Compound; Space group; Case; Method; Result; measured
Ti3Ta2B6; Cmmm; (131) slab; r2SCAN; γ_surf 3.22 J/m2; -
1T-zirconium diselenide; P-3m1; (0001) slab; band alignment in G0W0 (on r2SCAN's bands); "ionisation energy of the most stable surface (G₀W₀) 6.56 eV; E_vac − E_CBM (G_0W_0) 5.34 eV"; ZrSe2 (P-3m1): ionisation energy 6.12 eV (single crystal, (001) face, photoemission), electron affinity 5.02 eV ((001) face, photoemission threshold minus known band gap)
GdMn3V4O12; Im-3; -; r2SCAN+rVV10; "volumetric mass density 5.88 g/cm³; energy relative to competing phases 2 meV atom⁻¹; cohesive energy (E_coh) 6.11 eV per atom"; -
Ba2In; Pnma; (001) surface; r2SCAN; γ_surf 0.42 J/m2; -
Sr16Ge7O28(CO4); P1; compare: mixture; LDA; LDA-calculated energy gap 3.57 eV; -
Fe2Co5; C2/m; -; r2SCAN; E_form -0.12 eV per atom; -
Ba4InSbO8; Cmmm; -; HSE06; theoretical VBM–CBM gap 4.21 eV; -
NiCuSb2; P-3m1; (0001) surface, slab: large; the study of adsorption in BEEF-vdW (on RPBE's structures); "BEEF-vdW ensemble spread of the Cl* binding energy 0.09 eV; BEEF-vdW ensemble standard deviation of the OH adsorption energy 0.09 eV; Bayesian error estimate (BEEF-vdW) for the difference in chlorine and OH adsorption energies 0.10 eV"; -
LN-type zinc metatitanate; -; Al(Ti); r2SCAN, against HSE06's band edges; "donor level below the CBM 3.95 eV; acceptor charge transition level referenced to the VBM 0.64 eV; energy separation between the deepest defect level and the nearest band edge 0.64 eV"; -
alumotantite (aluminum tantalate); -; (001) slab; r2SCAN; γ_surf 1.34 J/m2; -
Bi14MoO24; P1; -; r2SCAN; volume 17.1 Å^3/atom; -
SmRh2Pt; R-3m; -; r2SCAN; E_form -0.76 eV per atom; -
Ba3PbTe4; Pmmm; -; HSE06; "theoretical min. direct gap 2.21 eV; theoretical electronic band gap E_g with SOC included 1.61 eV"; -
RuRh; P-3m1; -; r2SCAN; incompressibility 306 GPa; -
ZrGeO4; I41/a; (001) surface, slab: large; the study of adsorption in HSE06+D4 (starting from r2SCAN's structures); E_ads of NH3 (HSE06+D4) -1.13 eV; -
ThAl2; P6/mmm; (10-12) slab; r2SCAN; γ_surf 1.57 J/m2; -
Eu2Br5; P21/m; -; r2SCAN+rVV10; E_form -2.13 eV per atom; -
CaAl2Se4; Cccm; -; HSE06; theoretical min. direct gap 3.99 eV; -
HgMnAl4Se8; P-4; -; r2SCAN; net magnetization 0.00 Bohr magnetons per atom; -
LaAgF4; P4/mmm; (102) slab; r2SCAN; γ_surf 0.47 J/m2; -
γ-Nb4N3; I4/mmm; O(i); r2SCAN; "single-atom oxygen binding energy in the host 2.47 eV; relaxation volume of one O interstitial 4.3 Å³; ΔM_tot of the cell on adding one O atom 0.00 μB"; -
Sc11Ge10; I4/mmm; He(i); r2SCAN; "single-atom helium binding energy in the host -2.06 eV; relaxation volume of one He interstitial 9.6 Å³; ΔM_tot of the cell on adding one He atom 0.00 μB"; -
YRh3In2; P-3m1; (11-21) slab; r2SCAN; γ_surf 1.47 J/m2; -
InAlS3; P61; -; HSE06; net magnetization 0.00 Bohr magnetons per atom; -
Cu2Te3; C2/m; -; optB86b-vdW; E_form 0.00 eV per atom; -
NaBeMnF5; C2/c; -; r2SCAN+U; volume 12.2 Å^3/atom; -
double perovskite strontium yttrium tantalate; -; -; r2SCAN; E_form -3.48 eV per atom; -
AlC4N2H4Br3; C2/c; (10-1) surface; r2SCAN+D4; γ_surf 0.12 J/m2; -
Hf3O; R-3c; (10-10) slab; r2SCAN; γ_surf 2.13 J/m2; -
InZr4N3; P63/mmc; neutral V(N), N-rich; r2SCAN; defect formation energy 3.81 eV; -
Mg36MnIr17; P4/mmm; -; r2SCAN; "shear modulus of elasticity 51 GPa; modulus of elasticity 126 GPa"; -
Zn3Se2S; Cc; -; r2SCAN+rVV10; "ionisation energy of a hydrogen-like donor 26.0 meV; hydrogenic donor radius 30.5 Å; static relative permittivity ε_r screening a point charge 9.0"; -